DFT results

1. NaAu$_{3}$S$_{2}$ (Fd$\bar{3}$m): PW91 (remark: doubtful: the gap is so narrow that the bands may be inverted) directionally averaged hole effective mass (harmonic mean) 0.585 m_0
2. trigonal selenium (P3$_{2}$21), under uniaxial strain of -1% in the [0001] direction: optB88-vdW average volume per atom 26 Å^3/atom; vs expt.: unstrained Se (P3221): volume = 27.10 Å³/atom (diffraction)